Ag2Al (P-62m), neutral Al monovacancy (site 2 of 2), 27-atom cell, Al-rich by r2SCAN (remark: doubtful) → formation energy 0.35 eV
Ba3PbO4 (Amm2) by r2SCAN+D3(BJ) → volume per atom 20.3 Å3/atom
HfO2 (Pbcn) by r2SCAN+D3(BJ) → theoretical Eg 5.34 eV [observed: HfO2 (phase not stated): band gap 6.0 eV (gate oxide)]
2H-tungsten(IV) selenide, Ni substitutional on W, 1 in 18 by BEEF-vdW (remark: doubtful: the moment doesn't fit the electron count, so bands are partly filled on this k-mesh) → net spin magnetic moment per cell 1.003 Bohr magnetons, maximum atom-resolved spin moment 0.220 Bohr magnetons
In3Ga5P8 (Fmm2) by r2SCAN → lattice parameter along the a axis 7.934 Å, b-axis length 7.937 Å, lattice constant c 22.52 Å
LaPdZn (Pnma) by r2SCAN → lattice parameter along the a axis 7.192 Å, b-axis length 4.428 Å, lattice constant c 8.116 Å, crystal density 7.986 g/cm3, mean NN distance 2.784 Å, average distance from Zn to its 4 nearest neighbors 2.726 Å
Y2NiGe2 (C2/m) by HSE06 → near-Fermi-level density of states (DOS, window half-width ≈ 0.4 eV) 0.494 states/eV per atom
sodium chromate(VI) (I-42m), (100) facet, 13.8 Å film by HSE12s → theoretical lowest direct band-gap energy E_dir 4.564 eV
Au3CuIn2Sn6 (P-3m1), (10-10) facet, 7.6 Å film by PBEsol (remark: doubtful: the k-mesh, or the interpolation on it, may be too coarse) → electron work function 4.14 eV
chalcopyrite AISe by r2SCAN → arithmetic mean of the Voigt and Reuss shear moduli 13.61 GPa, Hill-averaged Young's modulus 37.51 GPa, c11 62.34 GPa, c12 45.73 GPa, c13 45.87 GPa, c33 60.47 GPa
Mg3HfZr12 (P4/mmm), Ca substitutional on Mg (site 1 of 2), 1 in 6 by r2SCAN → substitution energy E_sub 1.71 eV
Ti2AlC (R3m), Zr substitutional on Ti (site 1 of 2), 1 in 14 by LDA (remark: doubtful: it includes the strain energy of another functional's geometry) → substitution energy E_sub 0.45 eV
Y5Au2Sb (I4/mcm) by SCAN+rVV10 → near-Fermi-level density of states (DOS, window half-width ≈ 0.4 eV) 0.775 states/eV per atom
Hf3Rh2NiGa3 (P-62m), (10-10) facet, 6.1 Å film by r2SCAN → electron work function 4.01 eV
Zn3V2O8 (Cmce), Re substituting for V, 1 in 4 by HSE06 → theoretical widest gap in the density of states around EF 2.281 eV, theoretical energy separation between the highest filled and lowest empty states 1.874 eV, net spin magnetic moment per cell 2 Bohr magnetons, maximum atom-resolved spin moment 0.931 Bohr magnetons [observed: undoped Zn3V2O8 (Cmce): band gap 2.96 eV (powder, UV-vis absorption edge with integrating sphere)]
La3RhPt2Sn3 (P31m), neutral Sn vacancy, 27-atom cell, from the pure elements by PET-OMAD-S (machine-learned potential) → formation energy 1.97 eV